Calculated properties

BiSbSe2Te (No. 8) was studied in ωB97X, where its theoretical lowest direct bandgap equals 4.569 eV. Experiment gives BiSbSe2Te (alloy, R-3m) a band gap of 0.16 eV (300 K, onset of infrared transmittance).
Within HISS, PdPt3Zn4 (No. 123) is found to have an atomic volume of 14 Å^3/atom.